Calculations on TlTi$_{5}$Se$_{8}$ (space group C2/m) (2 GPa) with PBE yield a longest Tl bond length in the first coordination shell of 3.536 Å and a volumetric change of -3.513 %.
With PBEsol, we obtain for Ge$_{3}$Si$_{3}$N$_{8}$ (space group Pm) (-0.75% [010] uniaxial strain) (remark: doubtful) a harmonic mean of the directional hole effective masses of 1.637 m_0.
With GW (G0W0 from PBE), we obtain for TiZrO4 (space group R-3m) a calculated minimum direct band gap of 3.217 eV. Experiment gives TiZrO4 (alloy, Pbcn) a band gap of 3.65 eV (diffuse reflectance at room temperature).
Calculations on In$_{3}$GaP$_{4}$ (space group P$\bar{4}$3m) with MACE-MPA-0+D3(BJ) (machine-learned potential) yield a min. optical phonon freq. at Γ (imag. as negative) of 65.56 cm⁻¹.
With PBE, we obtain for CrMo3N2 (space group C2/m) a density of states within about 0.4 eV of the Fermi energy of 0.690 states/eV per atom.
With SCAN, we obtain for In$_{4}$CN$_{3}$ (space group Pm$\bar{3}$m) an average volume per atom of 12.9 Å^3/atom.
Calculations on Sn$_{3}$SiC$_{4}$ (space group P$\bar{4}$3m) ((001) biaxial strain, ε = -0.5%) with HSE06@PBE yield a calculated minimum direct band gap of 2.370 eV.
Calculations on Nb2TiTaO8 (space group Cm) with PET-OMat-S (machine-learned potential) (remark: without LO-TO splitting) yield a highest Γ-point phonon frequency of 852 cm⁻¹.
Calculations on InBN2 (space group P3m1) (on the lattice of GaBN2) with PBEsol yield a total (electronic + ionic) dielectric constant of 13.9.
Calculations on Se$_{3}$Cl$_{2}$ (space group P2$_{1}$/c) ([100] axis strained by +2.4%, remaining dimensions unchanged) with PBEsol+D3(BJ) yield an electron band mass of 0.87 m_0.
With r2SCAN, we obtain for HfRhSn (space group P$\bar{6}$2m) a calculated energy band gap of 0.00 eV.
Calculations on TaRuCoAl (space group P4mm) with MS2 (remark: doubtful: it includes the strain energy of another functional's geometry) yield a formation energy of -0.48 eV per atom.
Calculations on BaMg2Bi2 (space group P-3m1) (-3% biaxial strain in the (0001) plane) with PBE+D3(BJ) yield a strain energy of 14.85 meV/atom and a mean biaxial stress (tension positive) of -2.458 GPa.
Calculations on Ca$_{4}$CCl$_{4}$ (space group I4/mmm) with revTPSS yield a calculated energy band gap of 0.80 eV.
With AM05, we obtain for a two-dimensional structure of SnCdSSe (remark: doubtful) an electron affinity χ of 3.54 eV.
Calculations on beta-NiZn (space group Pm-3m) with r2SCAN yield a density of states within about 0.2 eV of the Fermi energy of 0.540 states/eV per atom and an average electron speed at the Fermi level of 5.220 10⁵ m/s.